Measurements on CuSO4 (Pnma) find a volume of 11.30 Å³/atom (diffraction). CuSO4 (Cmcm) was studied in r²SCAN, where its mean atomic volume equals 11.1 Å3/atom.
LiCo2GeO5 (P-1) was studied in r2SCAN+U, where its net magnetization equals 0.00 Bohr magnetons per atom.